## orthorhombic Sc2HfCu4Ge4 [#71]
r2SCAN results
color coordinate L*: 76
a* (CIELAB colour): -1
b*: -1
CIELAB chroma C*: 1

## orthorhombic Cr3GeN [#63]
r2SCAN results
cell volume per atom: 12.3 Å^3/atom
expt.: Cr3GeN (P-421m): volume 11.59 Å³/atom (diffraction)

## orthorhombic CuMgPtO4 [#74]
r2SCAN results
magnitude of the Cu spin magnetic moment with spin-orbit coupling: 0.59 μ_B

## BaMg2IrZn [P4/mmm]
r2SCAN results
mean ε2 over 800–2500 nm (interband only, no Drude term): 4.6

## hexagonal ZrMnSn [#194]
r2SCAN results
color coordinate L*: 74
a* (CIELAB colour): 1
b*: 0.00
CIELAB chroma C*: 1

## Bi2ZnTiO6 [Cm]
r2SCAN+rVV10 results
calculated direct gap E_g,dir with spin-orbit coupling included: 2.29 eV

## NaYTe4O10 [P42/nbc]
r2SCAN results
density of states effective mass for electrons: 0.75 m₀
conduction band effective density of states N_c at room temperature: 1.6e+19 cm^-3
energy separation to the next conduction band: 0.33 eV
hole effective mass m_p*: 8.5 m₀
valence band DOS mass: 9.0 m₀
effective density of states in the valence band at room temperature: 6.8e+20 cm^-3

## tetragonal ZnGa2AlAs4 [#121]
r2SCAN results
DOS at the Fermi level: 0.33 per eV per atom